First-principles data

[vdW-DF2] intermetallic AgCuIn4 in I422, (100) slab, 6.9 Å thin film: calculated energy band gap = 0.00 eV
[DFT (PBEsol)] CoNiGeSi in Pmn21, (010) slab, 15.8 Å thin film: average nearest-neighbour interatomic distance = 2.287 Å, slab thickness d between the centres of the outermost atoms = 15.08 Å, separation of the closest pair of atoms = 2.229 Å
[DFT (PBEsol)] GeSc4Te7 in P-3m1, neutral scandium monovacancy (site 2 of 2), cell size N_atoms = 36 (remark: doubtful: the moment doesn't fit the electron count, so bands are partly filled on this k-mesh): net spin magnetisation per cell = 0.751 μB, largest single-site spin moment (m_max) = 0.117 μB
[DFT (PBEsol)] ordered PbS0.8Se0.2 in C2/m, neutral sulfur monovacancy (site 2 of 2), cell size N_atoms = 30: mean radial displacement of the defect's first coordination shell (positive outward) = -0.069 Å, maximum atomic displacement in the host lattice = 0.090 Å
[r2SCAN meta-GGA] CuBS2 in I-42d, germanium-on-boron substitution, substituted fraction x = 1/8: ΔE_sub = 2.06 eV
[DFT-LDA] GeSb2Se4 in R3m, 2D sheet, layer number N = 1: cleavage energy = 0.34 J/m²
[DFT (PBEsol)] PtCdAl2 in P-3m1: formation energy = -0.41 eV atom⁻¹
[PET-OMAD-S (machine-learned potential)] ordered TiGe0.5Si1.5 in P2/c: volume per atom = 14.2 Å^3/atom
[r2SCAN+D4] Ga4NP3 in P-4m2, neutral interstitial phosphorus, 32-site supercell, all Δμ = 0 relative to the elemental phases: ΔEf = 1.39 eV
[DFT (PBEsol)] Be3Mn in Pm-3m, (111) surface, 11.2 Å film: average nearest-neighbour interatomic distance = 2.210 Å, slab thickness d between the centres of the outermost atoms = 9.433 Å, separation of the closest pair of atoms = 2.124 Å
[MS2] ordered Sc0.75In0.25N in Pm-3m: Debye temperature ΘD from the average sound velocity = 754.7 K
[DFT (PBEsol)] Hf3ZrTi2N6 (hafnium zirconium titanium nitride) in Pm: formation energy = -1.95 eV atom⁻¹
[DFT (PBEsol)] intermetallic Mg3CuAg4 in C222: volume per atom = 16.6 Å^3/atom
[PBE+D3(BJ)] ordered HfS1.6Se0.4 in P-3m1: calculated widest DOS gap near the Fermi level EF = 0.428 eV, calculated E_LUMO − E_HOMO = 0.428 eV; vs observed: HfS1.6Se0.4 (alloy, P-3m1): band gap = 1.73 eV (300 K, optical absorption edge)
[PW91] fluorite-type PtAl2 in Fm-3m: DOS within ~0.2 eV of EF = 0.398 states/eV per atom, Fermi velocity averaged over the Fermi surface = 9.861 10⁵ m/s
[SevenNet-l3i5 (machine-learned potential)] wurtzite GaAs in P63mc, neutral As vacancy, 36-atom cell, As-rich: ΔEf = 2.54 eV